With r2SCAN+D3(BJ)-ATM, we obtain for MgRhN (P4/mmm, No. 123) a volume of 12.1 Å³/atom.
With r2SCAN meta-GGA, we obtain for Ta2O5 (C2/m) (remark: without LO-TO splitting) a top optical phonon of 1003 cm-1.
Calculations on TaCu (P4/mmm, No. 123) with DFT (PBEsol) yield a resistivity from phonons at 300 K (in the basal plane) of 10.90 μΩ cm, a resistivity from phonons at 300 K (along c) of 25.65 μΩ cm, an electron-phonon coupling constant λ of 0.621 and an electrons' mean free path at 300 K of 5.298 nm.
With r2SCAN meta-GGA, we obtain for zinc-blende GaN (F-43m) a lattice constant a of 4.498 Å, a density of 6.112 g/cm³, a mean distance to the nearest neighbour of 1.948 Å, a shortest distance from N to its first shell of neighbours of 1.948 Å and a longest distance from N to its first shell of neighbours of 1.948 Å. Measurements on it find a = 4.52 Å (β) and a density of 6.095 g/cm³ (zincblende).
Calculations on ScIrPtSn (I-4m2, No. 119) with PET-MAD-S 1.6 (machine-learned potential) yield an elastic constant C44 of 66.23 GPa, a Poisson's ratio (Hill average) of 0.327, a longitudinal speed of sound in a polycrystal of 4.314 km/s, a transverse speed of sound in a polycrystal of 2.188 km/s and an elastic Debye temperature of 284.2 K.
Calculations on NaAu2AlF6 (R-3, No. 148) with PET-MAD-S 1.6+D3(BJ) (machine-learned potential) yield a volume of 12.6 Å³/atom.
With r2SCAN meta-GGA, we obtain for CuInSn (R-3m, No. 166) a lattice constant a of 4.493 Å, a lattice constant c of 22.00 Å, a density of 7.696 g/cm³ and a mean distance to the nearest neighbour of 2.730 Å.
With r2SCAN meta-GGA, we obtain for KVOBr3Cl (P1, No. 1) ((001) plane strained biaxially by +0.75%) a calculated smallest direct gap of 1.070 eV.
Calculations on In5N3P2 (R3m) with PET-MAD-S 1.6 (machine-learned potential) (remark: without LO-TO splitting) yield a top optical phonon of 561 cm-1.
Calculations on TlIn3H4S4 (P1, No. 1) with r2SCAN+D3(BJ) yield a lattice constant a of 3.897 Å, a lattice constant b of 6.751 Å, a density of 4.170 g/cm³ and a mean distance to the nearest neighbour of 1.925 Å.
With DFT (PBEsol), we obtain for HgAlTlSnBr4 (Cm, No. 8) (remark: doubtful) a mean electron mass of 0.37 m_e.
Calculations on Ti4N3 (Cmmm, No. 65) with HSE06 hybrid DFT yield a density of states within about 0.2 eV of the Fermi level of 0.396 states/eV per atom.
Calculations on Ti2VC2 (R-3m, No. 166) with PET-OMat-S (machine-learned potential) yield a lowest optical phonon at the zone centre (negative if imaginary) of 183.7 cm⁻¹.
Calculations on MgCdSeTe (R3m, No. 160) with DFT (PBEsol) yield a lowest optical phonon at the zone centre (negative if imaginary) of 38.02 cm⁻¹.
Calculations on W3Al (Pm-3n) with DFT (PBEsol) yield an energy of formation of -0.07 eV/atom.
With r2SCAN+SOC, we obtain for MgPd2 (Fd-3m) a volume of 16.9 Å³/atom.
With PET-OMat-S (machine-learned potential), we obtain for ZrRuAg2 (P4/mmm) a shear modulus (Hill average) of 60.71 GPa, a Young's modulus (Hill average) of 159.8 GPa, an elastic constant C11 of 212.5 GPa, an elastic constant C12 of 152.2 GPa, an elastic constant C13 of 101.2 GPa and an elastic constant C33 of 187.9 GPa.
With HSE06 hybrid DFT, we obtain for SrHfO3 (R-3c, No. 167) a calculated smallest direct gap of 5.825 eV. Experiment gives SrHfO3 (Pnma) a band gap of 6.1 eV (film, spectroscopic ellipsometry).
With MACE-MPA-0 (machine-learned potential), we obtain for BaSrNi2Si2 (Imma, No. 74) (remark: doubtful: it relaxed to a cell whose proportions differ from the given one's by over 8%) a transverse speed of sound in a polycrystal of 1.660 km/s and an elastic Debye temperature of 186.5 K.
Calculations on Rb4Se3S (P3m1, No. 156) with HSE06 hybrid DFT yield a lowest optical phonon at the zone centre (negative if imaginary) of 35.28 cm⁻¹.
With TASK, we obtain for bixbyite In2O3 a calculated smallest direct gap of 2.636 eV. Experimentally, it has a band gap of 2.8 eV (cubic).
With DFT (PBEsol), we obtain for MnCoNiTl (F-43m) an elastic constant C12 of 143.3 GPa, an elastic constant C44 of 88.88 GPa, a largest spin moment on one atom of 3.425 μB, a Poisson's ratio (Hill average) of 0.347, a longitudinal speed of sound in a polycrystal of 4.504 km/s and a transverse speed of sound in a polycrystal of 2.181 km/s.
Calculations on PtS2 (R-3m, No. 166) ((0001) plane strained biaxially by -2.4%) with rev-vdW-DF2 yield a volume of 18.9 Å³/atom. Measurements on unstrained PtS2 (P-3m1) find a volume of 18.26 Å³/atom (diffraction).
Calculations on Sr5Mg (P-62m) (on the lattice of Ca5Mg) with DFT (PBEsol) yield a Drude plasma energy (mean over directions) of 1.568 eV, a Drude plasma energy (in the basal plane) of 1.641 eV, a Drude plasma energy (along c) of 1.411 eV, a resistivity times mean free path, ρλ (mean over directions) of 50.58 10⁻¹⁶ Ω m², a resistivity times mean free path, ρλ (in the basal plane) of 53.16 10⁻¹⁶ Ω m² and a resistivity times mean free path, ρλ (along c) of 46.11 10⁻¹⁶ Ω m².